How well do first-principles methods describe C9H6AuClN3PS3 (P-1)?

Volume. Calculations give 13.68 Å³/atom with r2SCAN+rVV10, 13.86 Å³/atom with r2SCAN+D3(BJ), 13.98 Å³/atom with r2SCAN+D4, 13.92 Å³/atom with rVV10 and 14.52 Å³/atom with HSE06+D3. In the lab it is 14.03 Å³/atom (100 K, diffraction).